A neutral calcium-site vacancy in AuCa in Cmcm (supercell of 24 atoms) was studied in PBEsol, where its density of states within about 0.4 eV of the Fermi level equals 0.479 states/eV per atom.
A neutral yttrium-site vacancy (6-fold site) in Y4TeSe2 in R-3m (supercell of 28 atoms) was studied in MS0, where its density of states within about 0.4 eV of the Fermi level equals 0.597 states/eV per atom.
ZnNb4Si in P4/mcc was studied in HSE12, where its density of states within about 0.4 eV of the Fermi level equals 0.480 states/eV per atom.
Within HISS, RhPt3Al4 in R3 is found to have a density of states within about 0.4 eV of the Fermi level of 0.352 states/eV per atom.
A neutral Zn-on-Cu antisite (14-fold site) in Cu3ZnAl2 in Imma (24-atom cell) was studied in r2SCAN+D3(BJ), where its density of states within about 0.4 eV of the Fermi level equals 0.192 states/eV per atom.
Hafnium substituting for titanium in In2Cu4MnTi in P4/mmm (1 out of 4) was studied in PBEsol, where its density of states within about 0.4 eV of the Fermi level equals 0.404 states/eV per atom, its spin polarisation near the Fermi level equals 4.15 %, its net spin moment of the cell equals 15.6 μB and its largest spin moment on one atom equals 3.690 μB.
Within r2SCAN+SOC, GaTi2 in Cmcm is found to have a density of states within about 0.4 eV of the Fermi level of 0.935 states/eV per atom.
Within HSE06, lanthanum substituting for niobium in Nb3S4 in P63/m (with 16.7% lanthanum) is found to have a density of states within about 0.4 eV of the Fermi level of 0.253 states/eV per atom.
Within PBEsol, Hf2VPtN in P4/mmm is found to have a density of states within about 0.4 eV of the Fermi level of 0.708 states/eV per atom.
Strontium substituting for hafnium (15-fold site) in Hf5Si3 in P-31m (1 out of 30) was studied in r2SCAN, where its density of states within about 0.4 eV of the Fermi level equals 0.461 states/eV per atom.
Gallium substituting for titanium in C15 Co2Ti in Fd-3m (1 out of 8) was studied in PBEsol, where its density of states within about 0.4 eV of the Fermi level equals 1.392 states/eV per atom.
Within PBEsol, a neutral interstitial oxygen atom in AlPt3Sc2 in R-3m (supercell of 24 atoms) is found to have a density of states within about 0.4 eV of the Fermi level of 0.489 states/eV per atom.
Within r2SCAN, chromium substituting for manganese in Co2Mn in Fd-3m (1 out of 8) is found to have a density of states within about 0.4 eV of the Fermi level of 0.764 states/eV per atom, a spin polarisation near the Fermi level of -56.37 %, a net spin moment of the cell of 57.29 μB and a largest spin moment on one atom of 3.708 μB.
Within TASK, USb2 in P4/nmm is found to have a density of states within about 0.4 eV of the Fermi level of 1.156 states/eV per atom and a largest spin moment on one atom of 2.210 μB. In the lab, USb2 (P4/nmm) shows an ordered moment of 1.88 μB (for U).
Within HSE12s, Pb2AlTi5 in I4/mcm is found to have a density of states within about 0.4 eV of the Fermi level of 0.765 states/eV per atom.
WCr3B4 in Pc was studied in r2SCAN, where its density of states within about 0.4 eV of the Fermi level equals 0.535 states/eV per atom and its energy of mixing from CrB and WB in the I41/amd structure equals 15.67 meV/atom.
Within HSE06, titanium substituting for tantalum (site 1 of 2) in V2Ta3CN4 in P-6m2 (1 out of 12) is found to have a density of states within about 0.4 eV of the Fermi level of 0.334 states/eV per atom.
Lu substituting for In (11-fold site) in Ni2In3 in P-3m1 (1 in 18) was studied in optB88-vdW, where its density of states within about 0.4 eV of the Fermi level equals 0.368 states/eV per atom.
Within rev-vdW-DF2, CoNiB2 in Pmc21 is found to have a density of states within about 0.4 eV of the Fermi level of 0.496 states/eV per atom.
A neutral gallium-site vacancy (site 1 of 2) in Ga4Ca in P-1 (supercell of 25 atoms) was studied in PBEsol, where its density of states within about 0.4 eV of the Fermi level equals 0.295 states/eV per atom.
Within LDA, ScS in P63/mmc is found to have a density of states within about 0.4 eV of the Fermi level of 0.426 states/eV per atom.
Within r2SCAN+rVV10, aluminum substituting for tin in SnAu6Pd in P-6m2 (1 out of 6) is found to have a density of states within about 0.4 eV of the Fermi level of 0.315 states/eV per atom.
Within vdW-DF-cx, germanium substituting for oxygen (site 2 of 2) in Cu4O3 in I41/amd (with 16.7% germanium) is found to have a density of states within about 0.4 eV of the Fermi level of 0.382 states/eV per atom, a net spin moment of the cell of 0.002 μB and a largest spin moment on one atom of 0.005 μB.
Ta7Nb5 in Cmmm was studied in HSEsol, where its density of states within about 0.4 eV of the Fermi level equals 1.141 states/eV per atom.